DFT results

At the SevenNet-0 (machine-learned potential) level, MoMnNb$_2$Ta$_8$ (I4/mmm, no. 139) shows an elastic constant C44 of 24.91 GPa, a Poisson's ratio (Hill average) of 0.439, a longitudinal speed of sound in a polycrystal of 4.194 km/s, a transverse speed of sound in a polycrystal of 1.382 km/s and an elastic Debye temperature of 180.5 K.
According to rev-vdW-DF2, Ti4SnS10 (C2/m) (+1.2% biaxial strain in the (001) plane) has an energy relative to the unstrained cell of 1.393 meV/atom and a mean in-plane stress, positive in tension of 1.107 GPa.
At the PBEsol+SOC level, rock salt plutonium antimonide (+0.75% (001) biaxial strain) shows a net magnetic moment of 2.33 μB/atom. Measurements on unstrained PuSb (Fm-3m) find a saturation moment per atom of 0.34 μB (single crystal, 5 K, SQUID magnetization).
At the DFT (r2SCAN) level, Ru<sub>4</sub>CoPtAl<sub>6</sub> (#123) (+0.5% biaxial strain in the (001) plane) shows a lattice constant a of 2.998 Å, a lattice constant c of 17.62 Å, a density of 8.600 g/cm³, a mean distance to the nearest neighbour of 2.555 Å, a shortest distance from Pt to its first shell of neighbours of 2.669 Å and a longest distance from Pt to its first shell of neighbours of 2.998 Å.
According to r²SCAN+rVV10, Sn$_3$Pd$_2$Ni$_6$Sb (Pmm2, no. 25) (uniaxial strain ε = +0.5% along [001]) has a calculated band gap of 0.00 eV.
According to r²SCAN+SOC, CrO (chromous oxide) (P$\bar{6}$2m, no. 189) (remark: not the ground state) has a net magnetic moment of 1.81 μB/atom.
According to SOGGA, Co$_2$TaY$_2$ (Immm, no. 71) (+1.5% (001) biaxial strain) has a volume of 18.8 Å³/atom.
At the rSCAN level, Au$_5$W (P$\bar{6}$2m, no. 189) (remark: doubtful: it includes the strain energy of another functional's geometry) shows a formation energy of 0.32 eV/atom.
According to PBEsol+DMFT, KMnCl$_3$ (potassium manganese trichloride) (Pm$\bar{3}$m, no. 221) (-3% (111) biaxial strain) has a largest lasting moment of a d shell in the paramagnet of 4.841 μB and a largest instantaneous moment of a d shell of 4.857 μB.
At the hybrid DFT (HSE06) level, 15R-zinc(II) sulfide (ε = +1.5% along [0001], all other strain components zero) shows a calculated smallest direct gap of 3.246 eV, a hole mass (harmonic mean over directions) of 0.479 m_e, an energy relative to the unstrained cell of 1.651 meV/atom and a uniaxial stress, positive in tension of 1.664 GPa. When unstrained ZnS (phase not stated) is measured, the hole mass is 0.59 m_e. When unstrained ZnS (zinc-blende, F-43m) is measured, the band gap is 3.67 eV (298 K, direct, optical absorption).
According to DFT-PBEsol, InLi$_2$Ce (P4/mmm, no. 123) (P4/mmm chemical order, 33% hetero-pairs) has an energy relative to the Fm-3m order of 131.8 meV/atom and a density of states within about 0.4 eV of the Fermi level of 1.750 states/eV per atom.
According to hybrid DFT (HSE06), AuV$_2$ (C2/m, no. 12) has a calculated band gap of 0.00 eV.